Q: What does PET-OMat-S (machine-learned potential) give for Fe4Pt3Pd (Cmmm) ((010) plane strained biaxially by -0.5%)?
A: The volume is 13.9 Å³ per atom.

Task: estimate the DFT (LDA) result for wurtzite cadmium sulfide (hexagonal wurtzite as starting point) (remark: doubtful: it includes the strain energy of another functional's geometry).
Answer: energy relative to the P63mc structure -0.54 meV/atom

Task: estimate the DFT-PBEsol result for LaYCr2O6 (R3) (-1% uniaxial strain along [0001]).
Answer: net magnetic moment 0.00 μB per atom

Q: What does DFT-PBEsol give for gallium antimonide (GaSb) ((110) plane strained biaxially by -0.75%)?
A: The volume is 29.0 Å³ per atom.

Q: What does SCAN give for wurtzite magnesium oxide (P6_3mc) ((11-20) plane strained biaxially by +1.5%)?
A: The energy relative to the unstrained cell is 2.566 meV/atom and the mean in-plane stress, positive in tension is 2.654 GPa.

Task: estimate the HSE06@PBE result for ordered Ga0.75Al0.25As (Cm) (under uniaxial strain of +4.5% in the [001] direction, other dimensions fixed).
Answer: theoretical band gap 0.99 eV
When Ga0.75Al0.25As (alloy, F-43m) is measured, the band gap is 1.81 eV (film, 300 K, direct, reflectivity).

Q: What does PBE+D3 give for rhombohedral antimony (R-3m) ((0001) plane strained biaxially by +1%)?
A: The energy relative to the unstrained cell is 1.925 meV/atom and the mean in-plane stress, positive in tension is 0.980 GPa.

Task: estimate the DFT-PBEsol result for cubic Laves phase ZrMo2.
Answer: bulk modulus 203 GPa
Measurements on ZrMo2 (Fd-3m) find a bulk modulus of 200.4 GPa (C15 Laves, polycrystal, sample with 5% Mo, corrected for porosity, ultrasonic pulse-echo).

Q: What does DFT-PBEsol give for C15 ZrV2 (Fd-3m) ((001) plane strained biaxially by -3.6%)?
A: The theoretical band gap is 0.00 eV.
Experimentally, unstrained ZrV2 (Fd-3m) has a band gap of 0 eV (a metal, no gap).

Task: estimate the LAK result for GaAlAsP (Cm) (uniaxial [100] strain of -1.5%).
Answer: hole mass (harmonic mean over directions) 0.286 m_e

Task: estimate the DFT-PBE result for TaMo3S8 (Pmm2) (remark: doubtful: it includes the strain energy of another functional's geometry).
Answer: formation energy -0.95 eV per atom

Task: estimate the AM05 result for TaCrCN (R3m).
Answer: mean Fermi velocity 3.365 10⁵ m/s and largest spin moment on one atom 1.960 μB

Task: estimate the r2SCAN+D3(BJ) result for Ga4TeSe3 (P2/m) (+4.5% biaxial strain in the (001) plane, other dimensions held).
Answer: mean distance to the nearest neighbour 2.499 Å, shortest distance from Te to its first shell of neighbours 2.666 Å and longest distance from Te to its first shell of neighbours 2.691 Å

Task: estimate the DFT (LDA) result for PbSi5C3Ge3 (P3m1) (remark: doubtful: it includes the strain energy of another functional's geometry).
Answer: formation energy 0.50 eV per atom

Q: What does PBE+D3(BJ) give for TaMoS4 (P-6m2) ((0001) plane strained biaxially by +0.5%)?
A: The density of states within about 0.2 eV of the Fermi level is 0.389 states/eV per atom, the energy relative to the unstrained cell is 0.732 meV/atom and the mean in-plane stress, positive in tension is 1.336 GPa.

Task: estimate the GFN1-xTB (tight binding) result for ordered ZrS1.5Se0.5 (P3m1) (remark: doubtful: it relaxed to a cell whose proportions differ from the given one's by over 8%).
Answer: lowest optical phonon at the zone centre (negative if imaginary) 26.60 cm⁻¹

Q: What does DFT (LDA) give for BeBi3PS4 (P-43m)?
A: The theoretical band gap is 0.44 eV.

Task: estimate the DFT-PBE result for PZT 50/50 (Pb2ZrTiO6) (P4mm).
Answer: lattice constant a 5.673 Å, lattice constant c 4.432 Å, density 7.561 g/cm³ and mean distance to the nearest neighbour 2.047 Å

Task: estimate the PBE+D3(BJ) result for W2Mo2S7Te (P3m1).
Answer: volume 18.1 Å³ per atom

Task: estimate the WC result for CuCo7 (P4/mmm).
Answer: density of states within about 0.2 eV of the Fermi level 1.118 states/eV per atom, spin polarisation near the Fermi level -72.93 % and largest spin moment on one atom 1.702 μB

Q: What does PET-OMat-S (machine-learned potential) give for Nb3Ru3SnGeSi2 (Pm)?
A: The lowest optical phonon at the zone centre (negative if imaginary) is 81.27 cm⁻¹.

Q: What does PBE+U give for GdNdRh2Cd2 (Pnma)?
A: The formation energy is -0.55 eV per atom.

Q: What does DFT-PBE give for ZrTaSe2Te2 (P-6m2) (on the lattice of WTaSe2Te2)?
A: The density of states within about 0.2 eV of the Fermi level is 0.836 states/eV per atom.

Q: What does GW (G₀W₀@PBE) give for MgTe (P63/mmc) (at 8 GPa)?
A: The theoretical smallest direct gap is 1.715 eV.
As measured, MgTe (F-43m) at ambient pressure has a band gap of 3.5 eV (quoted in the Experimental column of Table 1).

Task: estimate the RPBE result for Cd5ZnSSe5 (Pm) (+1.2% uniaxial strain along [010]).
Answer: volume 29.0 Å³ per atom

Task: estimate the DFT-PBE result for ordered Si0.5Ge0.5 (C2/m) ((100) plane strained biaxially by -1.5%).
Answer: mean electron effective mass 0.28 electron masses

Task: estimate the DFT-PBEsol result for ZrNbMo2Si4 (Pmmm).
Answer: theoretical band gap 0.00 eV

Q: What does revPBE give for MnPtNi6 (Pmm2) (on the lattice of MnCoNi6)?
A: The net magnetic moment is 0.89 μB per atom.

Q: What does GFN1-xTB (tight binding) give for diamond cubic tin ((001) plane strained biaxially by +1.5%) (remark: without LO-TO splitting)?
A: The highest zone-center phonon frequency is 213 cm⁻¹.
Measurements on Sn (diamond cubic (alpha-Sn), Fd-3m) find a highest zone-centre phonon of 198 cm⁻¹ (film, 300 K, Raman spectroscopy).

Task: estimate the DFT-PBE result for Mg4HfSiO8 (C2/m) (at 12 GPa).
Answer: volume 10.2 Å³ per atom

Q: What does rev-vdW-DF2 give for GaAl2BN4 (Pmm2) (at 2 GPa)?
A: The volume is 12.7 Å³ per atom.

Task: estimate the HSE06@PBE result for Y2ZnSe4 (P3m1) (at 1.5 GPa).
Answer: theoretical smallest direct gap 1.234 eV